[PBE+D3(BJ)] ordered Sn0.5Si0.5O2 (space group Pmmm), at p = 5 GPa: volume = 10 Å^3/atom
[rev-vdW-DF2] AlB2N3 (space group Amm2): a-axis length = 6.320 Å, b = 2.674 Å, c-axis lattice parameter = 14.39 Å, mass density = 2.475 g/cm3, mean distance to the closest neighbouring atom = 1.496 Å
[MACE-MPA-0 (machine-learned potential)] TiMoAl6 (space group P4/mmm), -1% [001] uniaxial strain: volume = 15 Å^3/atom
[PBE] ordered In1.5Ga0.5O3 (space group R3): electron band mass = 0.15 mₑ
[PBE] WTi3C4 (space group R-3m): density of states within about 0.2 eV of the Fermi energy = 0.265 states/eV per atom
[PBEsol] ScBi2FeO6 (space group R3), +0.75% [0001] uniaxial strain (remark: not the ground state): maximum local spin moment = 3.682 Bohr magnetons, strain energy per atom = 0.260 meV/atom, uniaxial stress (+ tensile, − compressive) = 0.864 GPa
[rev-vdW-DF2] Ge4SSe2Te (space group Pm), +3% uniaxial strain along [010]: computed band gap E_g = 0.5 eV
[PBEsol] Na2BiNbO6 (space group R3): electron band mass = 0.51 mₑ
[r²SCAN+D4] BiSbSTe2 (space group R3m): electron band mass = 0.19 mₑ
[PBEsol] TaRuO4 (space group P2_1/c) (remark: doubtful): density of states within about 0.4 eV of the Fermi energy = 0.523 states/eV per atom, spin polarisation near the Fermi level = -36.35 %
[PBEsol] AlB2-type tantalum diboride (space group P6/mmm): volume = 9 Å^3/atom [experiment: volume 8.90 Å³/atom (diffraction)]
[SevenNet-l3i5 (machine-learned potential)] SrCaO2 (space group R-3m): isotropic shear modulus μ (Hill approximation) = 58.79 GPa, Hill-averaged Young's modulus = 144.9 GPa, elastic stiffness constant C11 = 165.3 GPa, elastic stiffness constant C12 = 52.44 GPa, elastic stiffness constant C13 = 51.41 GPa, elastic stiffness constant C33 = 170.7 GPa
[LDA (VWN)] Zr2CO (space group R-3m): density of states within about 0.2 eV of the Fermi energy = 0.299 states/eV per atom, average band velocity magnitude at E_F = 6.843 10⁵ m/s
[r2SCAN] hafnium monosilicide (space group Cmmm): volume = 17 Å^3/atom [experiment: HfSi (Pnma): volume 16.97 Å³/atom (diffraction)]
[PBEsol] BaPbTi2O6 (space group Amm2), at 9 GPa (remark: doubtful): hole eff. mass (directional harmonic avg.) = 0.804 mₑ
[MACE-MPA-0 (machine-learned potential)] SrSi (space group Pnma): volume = 28 Å^3/atom [experiment: SrSi (Cmcm): volume 27.64 Å³/atom (diffraction)]